First-principles data

Compound & Space group & experiment & Functional & Remark & Result \\
\hline
Cr4Al13Si4 & F-43m & - & r²SCAN & - & highest lattice vibrational frequency 511 cm⁻¹; average phonon frequency ⟨ω⟩ 270 cm⁻¹; Debye characteristic temperature from the first moment of the phonon spectrum 518 K; largest phonon DOS gap 41 cm⁻¹; E_ZPE 50.2 meV/atom; cV(298 K) 0.671 J/(g K) \\
Mg2HgZnSe4 & I-42m & - & r²SCAN+rVV10 & - & highest lattice vibrational frequency 330 cm⁻¹; maximum longitudinal phonon frequency at the Gamma point 330 cm⁻¹; average phonon frequency ⟨ω⟩ 161 cm⁻¹; Debye characteristic temperature from the first moment of the phonon spectrum 309 K; largest phonon DOS gap 51 cm⁻¹; E_ZPE 29.9 meV/atom \\
CaSnO3 & R-3 & - & r²SCAN & - & highest lattice vibrational frequency 650 cm⁻¹; maximum longitudinal phonon frequency at the Gamma point 650 cm⁻¹; average phonon frequency ⟨ω⟩ 346 cm⁻¹; Debye characteristic temperature from the first moment of the phonon spectrum 664 K; largest phonon DOS gap 38 cm⁻¹; E_ZPE 64.4 meV/atom \\
Rb10SrSn12 & I-43m & - & r²SCAN & - & highest lattice vibrational frequency 152 cm⁻¹; average phonon frequency ⟨ω⟩ 79 cm⁻¹; Debye characteristic temperature from the first moment of the phonon spectrum 151 K; largest phonon DOS gap 21 cm⁻¹; E_ZPE 14.7 meV/atom; cV(298 K) 0.239 J/(g K) \\
RbLiCrO4 & P31c & - & r²SCAN & - & highest lattice vibrational frequency 993 cm⁻¹; maximum longitudinal phonon frequency at the Gamma point 993 cm⁻¹; average phonon frequency ⟨ω⟩ 376 cm⁻¹; Debye characteristic temperature from the first moment of the phonon spectrum 721 K; largest phonon DOS gap 420 cm⁻¹; E_ZPE 69.9 meV/atom \\
Y2C3 & I-43d & - & r²SCAN & has imaginary modes; may be too low, without LO-TO splitting & highest lattice vibrational frequency 1454 cm⁻¹ \\
CaLa2S4 & I-42d & - & r²SCAN & - & highest lattice vibrational frequency 314 cm⁻¹; maximum longitudinal phonon frequency at the Gamma point 314 cm⁻¹; average phonon frequency ⟨ω⟩ 174 cm⁻¹; Debye characteristic temperature from the first moment of the phonon spectrum 335 K; largest phonon DOS gap 0 cm⁻¹; E_ZPE 32.4 meV/atom \\
Tl2Sr3I8 & C2/m & - & r²SCAN+rVV10 & - & highest lattice vibrational frequency 159 cm⁻¹; maximum longitudinal phonon frequency at the Gamma point 158 cm⁻¹; average phonon frequency ⟨ω⟩ 69 cm⁻¹; Debye characteristic temperature from the first moment of the phonon spectrum 132 K; largest phonon DOS gap 21 cm⁻¹; E_ZPE 12.8 meV/atom \\
TaOF3 & Cmcm & - & r²SCAN+rVV10 & - & highest lattice vibrational frequency 1060 cm⁻¹; maximum longitudinal phonon frequency at the Gamma point 1060 cm⁻¹; average phonon frequency ⟨ω⟩ 323 cm⁻¹; Debye characteristic temperature from the first moment of the phonon spectrum 620 K; largest phonon DOS gap 75 cm⁻¹; E_ZPE 60.1 meV/atom \\
BaEu2ZnO5 & Pnma & - & r²SCAN & may be too low, without LO-TO splitting & highest lattice vibrational frequency 569 cm⁻¹ \\
Hf3Cu4Ge2 & P-62m & - & r²SCAN & - & highest lattice vibrational frequency 264 cm⁻¹; average phonon frequency ⟨ω⟩ 160 cm⁻¹; Debye characteristic temperature from the first moment of the phonon spectrum 307 K; largest phonon DOS gap 0 cm⁻¹; E_ZPE 29.7 meV/atom; cV(298 K) 0.227 J/(g K) \\
PbO2 & Pnma & - & r²SCAN & may be too low, without LO-TO splitting & highest lattice vibrational frequency 566 cm⁻¹ \\
Cr3Ge & Pm-3n & - & r²SCAN & - & highest lattice vibrational frequency 302 cm⁻¹; average phonon frequency ⟨ω⟩ 214 cm⁻¹; Debye characteristic temperature from the first moment of the phonon spectrum 411 K; largest phonon DOS gap 0 cm⁻¹; E_ZPE 39.9 meV/atom; cV(298 K) 0.398 J/(g K) \\
Fe9O10 & P-1 & - & r²SCAN+U & - & highest lattice vibrational frequency 573 cm⁻¹; maximum longitudinal phonon frequency at the Gamma point 558 cm⁻¹; average phonon frequency ⟨ω⟩ 302 cm⁻¹; Debye characteristic temperature from the first moment of the phonon spectrum 579 K; largest phonon DOS gap 0 cm⁻¹; E_ZPE 56.2 meV/atom \\
AgAlTeSe & I212121 & - & r²SCAN+rVV10 & - & highest lattice vibrational frequency 371 cm⁻¹; maximum longitudinal phonon frequency at the Gamma point 368 cm⁻¹; average phonon frequency ⟨ω⟩ 157 cm⁻¹; Debye characteristic temperature from the first moment of the phonon spectrum 301 K; largest phonon DOS gap 118 cm⁻¹; E_ZPE 29.2 meV/atom \\
ZnCo2Te4 & Fd-3m & - & r²SCAN & may be too low, without LO-TO splitting & highest lattice vibrational frequency 263 cm⁻¹ \\
Ag2MgTiS4 & I-4 & - & r²SCAN & - & highest lattice vibrational frequency 450 cm⁻¹; maximum longitudinal phonon frequency at the Gamma point 450 cm⁻¹; average phonon frequency ⟨ω⟩ 199 cm⁻¹; Debye characteristic temperature from the first moment of the phonon spectrum 383 K; largest phonon DOS gap 38 cm⁻¹; E_ZPE 37.1 meV/atom \\
MgSnF4 & P-1 & - & r²SCAN & - & highest lattice vibrational frequency 559 cm⁻¹; maximum longitudinal phonon frequency at the Gamma point 559 cm⁻¹; average phonon frequency ⟨ω⟩ 255 cm⁻¹; Debye characteristic temperature from the first moment of the phonon spectrum 489 K; largest phonon DOS gap 0 cm⁻¹; E_ZPE 47.4 meV/atom \\
LuH3 & P-3c1 & - & r²SCAN & has imaginary modes; may be too low, without LO-TO splitting & highest lattice vibrational frequency 1477 cm⁻¹ \\
AgCuIn2Te4 & I-42m & - & r²SCAN+rVV10 & may be too low, without LO-TO splitting & highest lattice vibrational frequency 190 cm⁻¹ \\
CrO(SeO4) & P-1 & - & r²SCAN & - & highest lattice vibrational frequency 952 cm⁻¹; maximum longitudinal phonon frequency at the Gamma point 935 cm⁻¹; average phonon frequency ⟨ω⟩ 415 cm⁻¹; Debye characteristic temperature from the first moment of the phonon spectrum 796 K; largest phonon DOS gap 94 cm⁻¹; E_ZPE 77.2 meV/atom \\
FeRuP4 & P2/m & - & r²SCAN & - & highest lattice vibrational frequency 497 cm⁻¹; average phonon frequency ⟨ω⟩ 320 cm⁻¹; Debye characteristic temperature from the first moment of the phonon spectrum 614 K; largest phonon DOS gap 0 cm⁻¹; E_ZPE 59.5 meV/atom; cV(298 K) 0.434 J/(g K) \\
KAlAs2O7 & P-1 & - & r²SCAN & - & highest lattice vibrational frequency 1014 cm⁻¹; maximum longitudinal phonon frequency at the Gamma point 1000 cm⁻¹; average phonon frequency ⟨ω⟩ 416 cm⁻¹; Debye characteristic temperature from the first moment of the phonon spectrum 799 K; largest phonon DOS gap 110 cm⁻¹; E_ZPE 77.4 meV/atom \\
α-Dy2S3 & - & Debye temperature = 370 K (α) & r²SCAN & - & highest lattice vibrational frequency 345 cm⁻¹; average phonon frequency ⟨ω⟩ 189 cm⁻¹; Debye characteristic temperature from the first moment of the phonon spectrum 362 K; largest phonon DOS gap 9 cm⁻¹; E_ZPE 35.1 meV/atom; cV(298 K) 0.273 J/(g K) \\
VPd2 & Immm & - & r²SCAN & - & highest lattice vibrational frequency 253 cm⁻¹; average phonon frequency ⟨ω⟩ 165 cm⁻¹; Debye characteristic temperature from the first moment of the phonon spectrum 317 K; largest phonon DOS gap 0 cm⁻¹; E_ZPE 30.7 meV/atom; cV(298 K) 0.268 J/(g K) \\
Cu3AsSeS3 & Cm & - & r²SCAN & may be too low, without LO-TO splitting & highest lattice vibrational frequency 330 cm⁻¹ \\
TiSnO4 & Cm & - & r²SCAN & - & highest lattice vibrational frequency 811 cm⁻¹; maximum longitudinal phonon frequency at the Gamma point 811 cm⁻¹; average phonon frequency ⟨ω⟩ 386 cm⁻¹; Debye characteristic temperature from the first moment of the phonon spectrum 741 K; largest phonon DOS gap 0 cm⁻¹; E_ZPE 71.8 meV/atom \\
o-SiP2 & Pbam & - & r²SCAN+rVV10 & - & highest lattice vibrational frequency 540 cm⁻¹; average phonon frequency ⟨ω⟩ 315 cm⁻¹; Debye characteristic temperature from the first moment of the phonon spectrum 604 K; largest phonon DOS gap 38 cm⁻¹; E_ZPE 58.6 meV/atom; cV(298 K) 0.672 J/(g K) \\
Rb2TcF6 & P-3m1 & - & r²SCAN & - & highest lattice vibrational frequency 619 cm⁻¹; maximum longitudinal phonon frequency at the Gamma point 619 cm⁻¹; average phonon frequency ⟨ω⟩ 237 cm⁻¹; Debye characteristic temperature from the first moment of the phonon spectrum 454 K; largest phonon DOS gap 224 cm⁻¹; E_ZPE 44.0 meV/atom \\
CuTe2 & Pa-3 & Debye temperature = 210 K (calorimetric, low-temperature specific heat) & r²SCAN & - & highest lattice vibrational frequency 161 cm⁻¹; average phonon frequency ⟨ω⟩ 96 cm⁻¹; Debye characteristic temperature from the first moment of the phonon spectrum 184 K; largest phonon DOS gap 16 cm⁻¹; E_ZPE 17.8 meV/atom; cV(298 K) 0.230 J/(g K) \\
LiRaYS3 & Cmcm & - & r²SCAN & - & highest lattice vibrational frequency 449 cm⁻¹; maximum longitudinal phonon frequency at the Gamma point 449 cm⁻¹; average phonon frequency ⟨ω⟩ 205 cm⁻¹; Debye characteristic temperature from the first moment of the phonon spectrum 394 K; largest phonon DOS gap 49 cm⁻¹; E_ZPE 38.2 meV/atom \\
GeSb4Se7 & P-3m1 & - & r²SCAN+rVV10 & has imaginary modes; may be too low, without LO-TO splitting & highest lattice vibrational frequency 212 cm⁻¹ \\